Calculated properties

Calculations on AlB2P3 (space group Fmm2) with rev-vdW-DF2 yield a volume of 19.2 Å³ per atom.

Calculations on LaCuOS (space group P4/nmm, #129) (biaxially strained by +1% in the (110) plane) with GGA-PBE yield a volume of 17.3 Å³ per atom. Experimentally, unstrained LaCuOS (P4/nmm) has a volume of 17.00 Å³/atom (diffraction).

Calculations on rock-salt SiC with GGA-PBE yield a volume of 8.3 Å³ per atom. When SiC (R3m) is measured, the volume is 10.36 Å³/atom (diffraction).

With GGA-PBE, we obtain for ErMn₂BSi (space group Cmcm, #63) a volume of 14.0 Å³ per atom.

With PET-OMat-S (machine-learned potential), we obtain for HfO2 (space group Pca21) (+0.8% biaxial strain in the (010) plane) a volume of 11.4 Å³ per atom. In the lab, unstrained HfO2 (P21/c) shows a volume of 11.53 Å³/atom (diffraction).

With LDA, we obtain for Ti₄CN₃ (space group C2/m, #12) ([100] axis strained uniaxially by +1.6%) a volume of 9.4 Å³ per atom.

With MACE-MPA-0 (machine-learned potential), we obtain for CoPd₂Fe (space group Cm, #8) a volume of 13.8 Å³ per atom.

With GGA-PBEsol, we obtain for Sc4AlInN6 (space group C2/m) (-1% uniaxial strain along [010]) a volume of 10.9 Å³ per atom.

With AM05, we obtain for Ti₃Ta₃C₄Si₂ (space group P3m1, #156) a volume of 12.2 Å³ per atom.

With GGA-PBEsol, we obtain for Al4NP2As (space group Amm2) (at 8 GPa) a volume of 16.7 Å³ per atom.

With r²SCAN, we obtain for hexagonal Mg₂Ni (space group P6₂22, #180) a volume of 16.7 Å³ per atom. When it is measured, the volume is 17.25 Å³/atom (diffraction).

Calculations on Li2CuW2O8 (space group P-1) (+3% uniaxial strain along [100]) with GGA-PBE yield a volume of 11.5 Å³ per atom. Measurements on unstrained Li2CuW2O8 (P-1) find a volume of 10.64 Å³/atom (diffraction).

With GGA-PBE, we obtain for Ba₂Mg₃MnCd₄ (space group P4/nmm, #129) a volume of 28.9 Å³ per atom.

With MACE-MPA-0 (machine-learned potential), we obtain for SnGeTi2O8 (space group Pmmm) a volume of 11.0 Å³ per atom.

Calculations on HfSn₂ (space group P6₂22, #180) (biaxially strained by -1.2% in the (0001) plane) with r²SCAN yield a volume of 21.8 Å³ per atom.

Calculations on CdZnS2 (space group P3m1) (+2.4% biaxial strain in the (0001) plane) with GGA-PBEsol yield a volume of 23.0 Å³ per atom.

Calculations on ordered Cd₀.₅Zn₀.₅Te (space group P3m1, #156) with Stillinger-Weber (force field) yield a volume of 31.0 Å³ per atom.

With SevenNet-0 (machine-learned potential), we obtain for Cs₅RbBr₆ (space group P-3m1, #164) a volume of 49.2 Å³ per atom.

Calculations on C1b MnPtSn (external pressure of 6 GPa) with MACE-MPA-0 (machine-learned potential) yield a volume of 19.4 Å³ per atom. In the lab, MnPtSn (F-43m) at ambient pressure shows a volume of 20.48 Å³/atom (diffraction).

With PET-OMat-S (machine-learned potential), we obtain for TaGa (space group P4/mmm, #123) a volume of 16.7 Å³ per atom.

Calculations on orthorhombic FeS₂ with GGA-PBE yield a volume of 13.6 Å³ per atom. When it is measured, the volume is 13.61 Å³/atom (diffraction).

Calculations on TiO₂ (space group Pnma, #62) (biaxially strained by +1.5% in the (001) plane) with PET-OMat-S (machine-learned potential) yield a volume of 17.2 Å³ per atom. Measurements on unstrained TiO2 (P42/mnm) find a volume of 10.38 Å³/atom (diffraction).

Calculations on GaAl₂PAs₂ (space group I-4m2, #119) with PBE+D3(BJ) yield a volume of 22.0 Å³ per atom.

With MACE-MPA-0+D3(BJ) (machine-learned potential), we obtain for AsSb3Se2Te4 (space group R3m) a volume of 28.3 Å³ per atom.